* aluminium orthovanadate [#216], (001) plane strained biaxially by -2%: PBEsol volume 21.0 Å³/atom
* BeCu2GeTe4 [#121]: PET-OMAD-S (machine-learned potential) compression modulus 56 GPa
* wurtzite boron monophosphide: WC volume 11.8 Å³/atom; vs experiment: BP (F-43m): volume 11.68 Å³/atom (diffraction)
* Rb2LiIrI2Br4 [#12]: GW (G0W0@PBE) theoretical bandgap energy 3.22 eV
* ordered InAs0.25P0.75 [#221], +2% strain along [110], no Poisson relaxation: LDA (VWN) N(E) within ~0.2 eV of EF 0.597 states/eV per atom
* Zn2La2CuAgP4 [#8]: r2SCAN+rVV10 ΔEf -0.87 eV atom⁻¹
* ZnPb3S3Se [#160]: r2SCAN volume 24.4 Å³/atom
* TaBrCl [#156]: LDA (remark: doubtful: the cells may be in different spin or electronic states, so their differences needn't come from the stated change) volume 19.4 Å³/atom
* TiAuZn2 [#216]: LAK ΔEf -0.20 eV atom⁻¹
* Fe2Ni2Al [R-3m]: HSE06 N(E) within ~0.2 eV of EF 0.352 states/eV per atom, spin polarization near the Fermi level -27.24 %, highest spin moment of any atom 3.208 Bohr magnetons
* barium orthovanadate [#166], uniaxial [1-100] strain of +1.5%: PBEsol (remark: without LO-TO splitting) highest Γ-point phonon frequency 862 cm-1
* ScNiF6 [#148]: r2SCAN (remark: without LO-TO splitting) highest Γ-point phonon frequency 620 cm-1
* Rb2Na2HfTe4 [#21]: MS0 theoretical bandgap energy 2.30 eV
* Ca2ZnNi2 [Immm], +1.6% biaxial strain in the (100) plane, other dimensions held: HSEsol frequency of the lowest Γ-point optical mode (negative values denote imaginary frequencies) 85.47 cm-1
* HfTaGaC [P-3m1], -0.5% biaxial strain in the (11-20) plane: r2SCAN+SOC N(E) within ~0.2 eV of EF 0.288 states/eV per atom, energy difference ΔE with respect to the unstrained lattice 0.885 meV atom⁻¹, average in-plane stress (tensile positive) -1.843 GPa
* Al2BP3 [P3m1], at 4.5 GPa: PET-OMat-S (machine-learned potential) volume 17.0 Å³/atom
* Sc3NiCu2 [#65], (001) plane strained biaxially by -3%: PBEsol N(E) within ~0.2 eV of EF 0.684 states/eV per atom, average in-plane stress (tensile positive) -4.721 GPa
* Cu2CdSiS2Te2 [#5], uniaxial [001] strain of +2%: HSE06 longest Si bond length in the first coordination shell 2.165 Å, mean strain normal to the load axis -0.740 %
* Na2PtIBr5 [#1]: PET-MAD-S 1.6+D3(BJ) (machine-learned potential) compression modulus 18 GPa
* ordered ScGa0.5Al1.5P3 [#157]: PET-OMat-S+D3(BJ) (machine-learned potential) ΔEf -0.60 eV atom⁻¹
* ordered Hg0.5Cd0.5S0.75Te0.25 [#160]: r2SCAN volume 27.9 Å³/atom
* SrYZn2Ga2 [#164]: r2SCAN (remark: without LO-TO splitting) highest Γ-point phonon frequency 210 cm-1
* Ge5SSe2Te2 [R3m]: r2SCAN frequency of the lowest Γ-point optical mode (negative values denote imaginary frequencies) 34.85 cm-1
* Rb2AsOF5 [#107]: SevenNet-l3i5 (machine-learned potential) volume 19.0 Å³/atom